stishovite (silicon(IV) oxide) (P42/mnm, #136) was studied in r²SCAN-L, where its atomic volume equals 7.8 Å^3/atom. Experimentally, SiO2 (P42/mnm) has a volume of 7.75 Å³/atom (diffraction).
cupric selenide (C2/m, #12) was studied in RPA@r²SCAN, where its formation energy equals -0.15 eV/atom. Experiment gives CuSe (P63/mmc) a formation enthalpy of -39.6 kJ/mol (at 298 K, by calorimetry).
PVO4 (Cmcm, #63) was studied in r²SCAN, where its formation energy equals -2.01 eV/atom.
Au7Ni2 (P-31m) was studied in SevenNet-l3i5 (machine-learned potential), where its B0 equals 112 GPa.
TlSe-type InGaSe2 (at 2 GPa) was studied in LDA, where its calculated band gap Eg equals 0.00 eV.
stannite Cu2CdSiTe4 (-4.5% biaxial strain in the (100) plane, other dimensions held) was studied in HSE06, where its calculated band gap Eg equals 1.38 eV.
Within PET-OMat-S (machine-learned potential), MoRu5 (Cmmm, #65) is found to have an atomic volume of 14.1 Å^3/atom.
HfTiFe3P2 (R3m, #160) was studied in HSE06, where its calculated minimum direct band gap equals 1.766 eV and its 50th-percentile optical transition energy equals 4.210 eV.
Within HSE06, NaHS (P21/m) is found to have a B0 of 21 GPa.
MoNi4 (R-3m) was studied in r²SCAN, where its total magnetic moment per atom equals 0.52 μB/atom.
PbTiTeO6 (P-6c2) was studied in r²SCAN, where its crystal density equals 6.256 g/cm³, its mean nearest-neighbor separation equals 2.004 angstrom, its a-axis lattice constant equals 5.212 angstrom, its cell parameter along the c axis equals 10.80 angstrom and its ⟨dNN⟩ (Ti site, 6-fold coordination) equals 1.972 angstrom.
Ni7Sn (Fm-3m, #225) was studied in MACE-MPA-0 (machine-learned potential), where its atomic volume equals 11.9 Å^3/atom.
NaAuSe (Cmcm, #63) was studied in LDA (remark: doubtful: it relaxed to a cell whose proportions differ from the given one's by over 8%), where its hole effective mass mh* harmonically averaged over directions equals 0.527 m_0.
Within PET-OMat-S (machine-learned potential), an ultrathin sheet of GaB3N2P2 (-2% uniaxial strain in its plane, at right angles to a shortest lattice vector) is found to have a ΔE vs. the undeformed cell of 5.110 meV atom⁻¹ and a uniaxial stress (tension positive) of -4.069 N/m.
Within PBEsol, TaNbInGe (P-3m1, #164) is found to have a softest optical mode frequency at q = 0 (negative if unstable) of 53.44 cm^-1.
ScIn2Al2As5 (R3m) was studied in PBEsol, where its atomic volume equals 25.9 Å^3/atom.